Computed values

Pb_Si in Au3BaSi (P2_1/m, No. 11) (1 in every 6 substituted) was studied in N12 (remark: doubtful: it includes the strain energy of another functional's geometry), where its substitutional energy equals 1.4 eV. Neutral Sr_i in Al4Au3MgSr2 (P-4m2, No. 115) (30 atoms per supercell, pure elements as reference) was studied in BEEF-vdW (remark: doubtful: it includes the strain energy of another functional's geometry), where its defect formation energy equals 3.4 eV. Cu2GeS3 (copper germanium sulfide) (Imm2, No. 44) was studied in r2SCAN+rVV10, where its density of states within about 0.4 eV of the Fermi energy equals 0.104 states/eV per atom. Within r2SCAN, a (100) slab of FeRuTi6 (I4/mmm, No. 139) (4.2 Å slab) is found to have a surface energy γ of 2.0 J m⁻². Within HSE06, neutral v_P (8-fold site) in PaP2 (protactinium diphosphide) (P4/nmm, No. 129) (24-atom supercell, P-rich conditions) (remark: doubtful: it includes the strain energy of another functional's geometry) is found to have a defect formation energy of 1.7 eV. A (100) slab of Sr2Sb2Te (I4/mmm, No. 139) (4.3 Å slab) was studied in HSE06, where its electron affinity χ equals 3.0 eV. The (100) surface of CaIr2In7 (I4/mmm) (9.1 Å film) was studied in PBEsol, where its surface energy γ equals 0.9 J m⁻². Within rev-vdW-DF2, a (100) slab of V2TiN (P4/nmm, No. 129) (9.0 Å slab) is found to have a density of states within about 0.2 eV of the Fermi energy of 0.967 states/eV per atom. Zn2Cd4Mg2PTe7 (Cm, No. 8) (dopants on mutually distant sites) was studied in HSE06 (remark: doubtful: it includes the strain energy of another functional's geometry), where its energy change ΔE on forming the pair from isolated defects equals 0.049 eV. Within HSE06, neutral H_i in ordered Ga0.5Al0.5N (P4/nmm, No. 129) (32 atoms per supercell, pure elements as reference) is found to have a defect formation energy of 3.7 eV. AgKO2 (Cmcm, No. 63) was studied in MACE-MPA-0 (machine-learned potential), where its atomic volume equals 20 Å3/atom. A (100) slab of Ni2BaSi (Pmmn, No. 59) (4.0 Å slab) was studied in LDA (remark: doubtful: it includes the strain energy of another functional's geometry), where its surface energy γ equals 1.3 J m⁻². P_As in ZrHfAs2S2 (C2, No. 5) (1 in every 10 substituted) was studied in HSE06, where its density of states within about 0.4 eV of the Fermi energy equals 0.126 states/eV per atom. Mg2Ca2SiGe (Imma, No. 74) was studied in SevenNet-0 (machine-learned potential), where its formation energy equals -0.5 eV atom⁻¹. Within MACE-MPA-0 (machine-learned potential), Zn_Cd (site 4 of 4) in HgCd4SeTe4 (Cm, No. 8) (1 in every 12 substituted) is found to have a substitutional energy of 0.0 eV. The (010) surface of Rb2CaSn2Se4 (C2/m) (8.3 Å film) was studied in BLYP, where its electron affinity χ equals 2.5 eV. A neutral Y vacancy (site 1 of 2) in Y6InTe5 (C2/m) (36-atom cell, from the pure elements) was studied in SevenNet-l3i5 (machine-learned potential), where its defect formation energy equals 1.1 eV. Neutral C_i in Al2V5C3 (R-3m, No. 166) (40-site supercell) was studied in r2SCAN+D3(BJ)-ATM, where its density of states within about 0.4 eV of the Fermi energy equals 0.502 states/eV per atom. ordered Hf0.5Ti0.5Ni4 (P4/m, No. 83) was studied in r2SCAN, where its isotropic aggregate V_S equals 2.557 km s⁻¹ and its Debye temperature from elastic constants equals 376.4 K. Within r2SCAN, Cu_Mn in Ga12Mn (Im-3, No. 204) (1 in every 4 substituted) is found to have a lattice parameter a of 7.622 Å, a ⟨d⟩ from the doped site to its 12 NNs of 2.765 Å and an atomic volume change ΔΩ/Ω_0 of 0.120 %. P_Te in PtCo2Te4 (I4_1/amd, No. 141) (1 in every 16 substituted) was studied in PET-OMat-S (machine-learned potential), where its substitutional energy equals 0.3 eV. Neutral v_Sc in GaIn2Sc2N5 (R-3m, No. 166) (30-site supercell) was studied in HSE06 (remark: doubtful: a hybrid seldom loses a moment, so this one has probably kept a false state from its start), where its theoretical widest DOS gap near the Fermi level E_F equals 2.374 eV, its theoretical E_gap (HOMO-LUMO) equals 0.000 eV, its total magnetic moment per cell equals 0.000 μ_B and its maximum site-projected spin moment equals 0.339 μ_B. Within HISS+SOC, a (001)-cut slab of ordered Sc0.6Ga0.4N (≈8-Å-thick layer, film plane {110} in the underlying cubic frame, outermost N exchanged for Sb) (remark: doubtful: this k-mesh is coarse for a metal) is found to have a WF of 4.8 eV. Within HSE06, a (010) slab of Ga2In3P3Sb2 (Cm, No. 8) (4.2 Å slab) is found to have an electron affinity χ of 3.4 eV. Within r2SCAN+SOC, a neutral Ge vacancy (next to 2 Ge and 2 Sn) in SnGe3 (I-42d) (32-atom cell, Ge-rich) (remark: doubtful: it includes the strain energy of another functional's geometry) is found to have a defect formation energy of 2.2 eV. Within PBEsol, neutral Ga_Al (site 1 of 3) in Al5Ga (P-3m1, No. 164) (24-site supercell) is found to have a density of states within about 0.4 eV of the Fermi energy of 0.414 states/eV per atom. As measured, undoped LaNbO4 (monoclinic fergusonite, C2/c) has a band gap of 4.35 eV (powder, UV-vis diffuse reflectance). Ta substituting for Nb in LaNbO4 (I41/a) (1 in 8) was studied in r2SCAN, where its theoretical widest DOS gap near the Fermi level E_F equals 4.678 eV and its theoretical E_gap (HOMO-LUMO) equals 4.678 eV. Measurements on YSb (Fm-3m) find a volume of 29.28 Å³/atom (diffraction). rock-salt yttrium antimonide (Fm-3m, No. 225) was studied in HSE06, where its atomic volume equals 30 Å3/atom. A (11-20) slab of In4P2AsSb (P3m1, No. 156) (6.4 Å slab) was studied in r2SCAN, where its surface energy γ equals 0.5 J m⁻². Within r2SCAN, FeHf6As2 (P-62m, No. 189) is found to have a theoretical E_gap of 0.0 eV. Within r2SCAN+D3(BJ), a (100) slab of AlIn2NAs2 (I-4m2, No. 119) (5.9 Å slab) is found to have a VBM depth below vacuum of 4.7 eV. Within r2SCAN, Sb_P (site 3 of 3) in Al4Ga2P3As3 (Cm, No. 8) (1 in every 6 substituted) is found to have a lattice parameter a of 20.67 Å, a b-axis lattice constant of 3.983 Å, a c-axis length of 6.900 Å, a ⟨d⟩ from the doped site to its 4 NNs of 2.581 Å and an atomic volume change ΔΩ/Ω_0 of 3.163 %.